Calculated properties

TlIn$_{4}$Cl$_{2}$Br$_{3}$ (C2/m, No. 12) by r2SCAN+rVV10 → formation energy per atom -0.91 eV per atom
LaCo$_{2}$GeP (I4mm, No. 107) by PBEsol+SOC → calculated electronic band gap 0.00 eV
K$_{2}$CaI$_{3}$Br (Cm, No. 8) by DFT-PBEsol → speed of sound (longitudinal, polycrystalline) 2.597 km/s, transverse wave speed c$_{T}$ in a polycrystalline solid 1.435 km/s, elastic-constant Debye temperature T$_{D}$ 142.1 K
MgZn5O6 (P31m) by r2SCAN+D4 (remark: doubtful: it includes the strain energy of another functional's geometry) → mixing enthalpy with respect to P63mc ZnO and P63mc MgO -5.991 meV per atom
Li2AgAs (P63/mmc) by DFT-PBEsol → incompressibility 51 GPa
VCr2 (Fd-3m) by MACE-MPA-0 (machine-learned potential) → highest Γ-point phonon frequency of the simulation cell 311.3 cm^-1
NiGaO$_{3}$ (P6$_{3}$/mmc, No. 194), -0.5% biaxial strain in the (11-20) plane by rev-vdW-DF2 → density of states within about 0.2 eV of the Fermi energy 0.257 states/eV per atom, spin polarization P close to the Fermi level 97.99 %, maximum spin magnetic moment on a single atom 0.748 μB
Ba$_{3}$SrZn$_{2}$Bi$_{2}$Sb$_{2}$ (Pm, No. 6) by DFT-PBEsol → density of states within about 0.2 eV of the Fermi energy 0.140 states/eV per atom, polycrystalline shear modulus in the Voigt-Reuss-Hill approximation 13.56 GPa, E$_{Hill}$ 35.83 GPa, Hill-averaged Poisson ratio 0.321, speed of sound (longitudinal, polycrystalline) 2.887 km/s, transverse wave speed c$_{T}$ in a polycrystalline solid 1.482 km/s
AgSn (I4$_{1}$/amd, No. 141) by DFT-HSE06 → density of states within about 0.2 eV of the Fermi energy 0.321 states/eV per atom, average band velocity magnitude at E$_{F}$ 10.39 10⁵ m/s
Li2O (P42/mnm), +2% biaxial strain in the (001) plane by WC → strain energy 2.939 meV per atom, mean in-plane stress σ$_{∥}$ (positive = tensile) 2.477 GPa
SnPbSi$_{2}$Se$_{6}$ (P312, No. 149) by DFT (LDA) → volume per atom 25.5 A^3/atom
Zn$_{2}$SeTe (P3m1, No. 156) by HLE17 → CBM effective mass 0.16 m_e
ZrSi2C3 (Imm2) by PET-MAD-S 1.6 (machine-learned potential) → formation energy per atom -0.15 eV per atom
In2Ga2AlP5 (Imm2) by DFT (LDA) → CBM effective mass 0.09 m_e
Hf$_{2}$GeN (P6$_{3}$/mmc, No. 194), on the lattice of Ti2GeN by TM → calculated electronic band gap 0.00 eV
φ-AgIn2 (I4/mcm), -4.5% biaxial strain in the (110) plane by HISS (remark: doubtful) → strain energy 23.50 meV per atom
In$_{2}$S (Cmcm, No. 63), -4.5% biaxial strain in the (001) plane, other dimensions held by r2SCAN+D4+SOC → calculated electronic band gap 0.00 eV
InGa$_{4}$P$_{2}$As$_{3}$ (R3m, No. 160) by DFT-HSE06 (remark: without LO-TO splitting) → maximum zone-center phonon frequency (no LO-TO splitting) 378 cm^-1
HfW3 (P4/mmm) by DFT-r2SCAN → volume per atom 16.8 A^3/atom
GeC$_{2}$N$_{2}$S$_{2}$ (P$\bar{1}$, No. 2), on the lattice of SnC2N2S2 by r2SCAN+rVV10 → lowest zone-center optical phonon frequency (negative if imaginary) 34.70 cm^-1
V$_{5}$RuGa$_{2}$ (P$\bar{4}$m2, No. 115) by PET-OMAD-S (machine-learned potential) → polycrystalline shear modulus in the Voigt-Reuss-Hill approximation 80.90 GPa, E$_{Hill}$ 211.7 GPa, elastic stiffness coefficient c$_{11}$ 305.2 GPa, elastic stiffness coefficient c$_{12}$ 121.1 GPa, elastic stiffness coefficient c$_{13}$ 117.1 GPa, elastic stiffness coefficient c$_{33}$ 335.9 GPa
Zn$_{4}$TaNbN$_{6}$ (Cm, No. 8) by DFT-HSE06 → transverse wave speed c$_{T}$ in a polycrystalline solid 2.996 km/s, elastic-constant Debye temperature T$_{D}$ 428.8 K
Y3RuAl3Si2 (P-62m) by SG4 → lowest zone-center optical phonon frequency (negative if imaginary) 132.1 cm^-1
YAgS2 (P2/m) by DFT-PBEsol → incompressibility 62 GPa
2H-WSe$_{2}$ (P6$_{3}$/mmc, No. 194), +4.5% biaxial strain in the (0001) plane, other dimensions held by GW (G0W0@HSE06) → calculated minimum direct band gap 1.562 eV [observed: WSe2 (P63/mmc): smallest direct gap = 1.69 eV (as the energy of the A exciton, extrapolated to 0 K, by reflectance contrast spectroscopy, on a flake 20 nm thick)]
TaNi$_{5}$ (Cmmm, No. 65) by DFT-PBEsol → volume per atom 11.4 A^3/atom
CoV (Pm$\bar{3}$m, No. 221) by DFT-PBEsol (remark: without LO-TO splitting) → maximum zone-center phonon frequency (no LO-TO splitting) 205 cm^-1
Ti$_{2}$InC (P6$_{3}$/mmc, No. 194) by MACE-MPA-0 (machine-learned potential) → volume per atom 15.3 A^3/atom
SiC (Imm2, No. 44), at 2 GPa by PBEsol+D3(BJ) → calculated electronic band gap 0.23 eV [observed: SiC (4H, P63mc) at ambient pressure: band gap = 3.26 eV (300 K)]
SrCdOSe (P6$_{3}$mc, No. 186) by MS1 → volume per atom 23.6 A^3/atom
CsInC$_{2}$S$_{6}$ (R$\bar{3}$, No. 148) by DFT-PBEsol (remark: doubtful) → ε$_{∞}$ (isotropic average) 5.703, long-wavelength refractive index n$_{∞}$ averaged over polarisation directions 2.388
In$_{2}$AlN$_{3}$ (P6$_{3}$mc, No. 186) by DFT-PBEsol → volume per atom 13.8 A^3/atom